Simulation summary

We ran GGA-PBEsol on Mg₂SSe (space group No. 115) (remark: without LO-TO splitting) and found that its highest zone-center phonon frequency is 326 cm⁻¹. When Mg2Zn2TeSe3 (space group Fmm2) (-1.5% biaxial strain in the (001) plane) is calculated with PBE+D3(BJ), the mean electron effective mass is 0.14 electron masses. When Ru₂NbTi (space group No. 51) ((001) in-plane biaxial strain of +2%) is calculated with GGA-PBE, the density of states within about 0.2 eV of the Fermi level is 0.754 states/eV per atom, the energy relative to the unstrained cell is 11.94 meV/atom and the mean in-plane stress, positive in tension is 6.240 GPa. When L12 Ru₃Nb is calculated with GGA-PBEsol (remark: without LO-TO splitting), the highest zone-center phonon frequency is 210 cm⁻¹. When MoCdLa₂O₆ (space group No. 148) ((0001) in-plane biaxial strain of -1%) is calculated with MACE-MPA-0 (machine-learned potential), the energy relative to the unstrained cell is 2.309 meV/atom and the mean in-plane stress, positive in tension is -2.603 GPa. When Ni₃PtCo₂Fe₆ (space group No. 6) ((001) in-plane biaxial strain of +1.2%) is calculated with GGA-PBE, the net magnetic moment is 1.8 μB per atom. When NbHfPb₂O₆ (space group No. 99) (pressurized to 9 GPa) is calculated with GGA-PBE, the volume is 13 Å³ per atom. When BiRbK₂I₆ (space group No. 225) is calculated with PET-MAD-S 1.6 (machine-learned potential), the volume is 54 Å³ per atom. When Cd₃Mg (space group No. 221) is calculated with r²SCAN, the volume is 21 Å³ per atom. In the lab, Cd3Mg (P63/mmc) shows a volume of 21.22 Å³/atom (diffraction). When BiVO4 (space group Cmmm) is calculated with PET-OMat-S (machine-learned potential) (remark: without LO-TO splitting), the highest zone-center phonon frequency is 648 cm⁻¹. In the lab, BiVO4 (C2/c) shows a highest zone-centre phonon of 820 cm⁻¹ (powder, symmetric V-O stretching, Raman-active modes only, Raman spectroscopy). We ran MACE-MPA-0 (machine-learned potential) on TaRu2Co (space group P4/mmm) (remark: without LO-TO splitting) and found that its highest zone-center phonon frequency is 180 cm⁻¹. When Al₄Ga₄As₇Sb (space group No. 6) is calculated with PBE+D4, the hole mass (harmonic mean over directions) is 0.144 m_e. We ran GGA-PBEsol on Au₃AgO₂ (space group No. 166) ((0001) in-plane biaxial strain of -1.5%) and found that its calculated band gap is 0.8 eV. When TaGaSr₂O₆ (space group No. 87) is calculated with GGA-PBEsol, the lattice constant a is 5.549 Å, the lattice constant c is 7.935 Å, the density is 7.093 g/cm³, the mean distance to the nearest neighbour is 2.106 Å, the shortest distance from O to its first shell of neighbours is 1.979 Å and the longest distance from O to its first shell of neighbours is 1.986 Å. Measurements on it find a = 5.577 Å (X-ray powder diffraction). We ran rev-vdW-DF2 on Janus SnSSe (space group P3m1) and found that its volume is 25 Å³ per atom. We ran mBJ on Sn2GeSiO8 (space group C2/m) and found that its hole mass (harmonic mean over directions) is 1.824 m_e.